Computed values

monoclinic Al$_2$Ga$_2$N$_3$Sb [Pm, no. 6] was studied in DFT-PBEsol, where its average volume per atom equals 14.6 A^3/atom.
SnSi4Ge5 [Cm] (-1.5% uniaxial strain along [010]) was studied in GFN1-xTB (tight binding), where its strain energy per atom equals 1.703 meV/atom and its uniaxial stress (tension positive) equals -1.513 GPa.
In the lab, unstrained RbSn2P3O12 (R-3) shows a volume of 13.39 Å³/atom (293 K, diffraction). Within DFT-PBEsol, RbSn2P3O12 [R-3] (+0.8% uniaxial strain along [0001]) is found to have an average volume per atom of 13.5 A^3/atom.
Within PBE+U, Au2FeVF7 [Imma] is found to have a cell parameter a of 7.861 Å, a b-axis length of 10.99 Å and a c of 7.556 Å.
Within RPBE, orthorhombic Pb$_2$SbNbO$_6$ [Amm2, no. 38] is found to have a computed smallest direct gap of 1.710 eV.
orthorhombic Al$_2$TaTi [Pmmm, no. 47] was studied in SevenNet-l3i5 (machine-learned potential), where its minimum optical phonon frequency ω$_{min}$ at the Γ point (imaginary modes negative) equals 63.36 cm-1.
Within DFT-PBEsol, rhombohedral GaZnYO$_4$ [R3m, no. 160] is found to have an effective mass of electrons of 0.34 m₀.
Within DFT-PBEsol, tetragonal AlGaP$_2$ [P$\bar{4}$m2, no. 115] is found to have a minimum optical phonon frequency ω$_{min}$ at the Γ point (imaginary modes negative) of 116.5 cm-1 and a direction-averaged optical dielectric constant of 9.457.
SnGeSSe3 [P3m1] (-2.4% biaxial strain in the (0001) plane, other dimensions held) was studied in LDA (VWN), where its computed band gap E$_g$ equals 0.00 eV.
trigonal Ge$_3$As$_4$ [P31c, no. 159] was studied in MACE-MPA-0 (machine-learned potential), where its minimum optical phonon frequency ω$_{min}$ at the Γ point (imaginary modes negative) equals 27.63 cm-1.
Within AM05, tetragonal RuHfSr$_2$O$_6$ [I4/m, no. 87] is found to have a magnetic moment per atom of 0.20 μ_B/atom.
Ru2Ni [P-3m1] was studied in MACE-MPA-0 (machine-learned potential), where its bulk elastic modulus equals 246 GPa.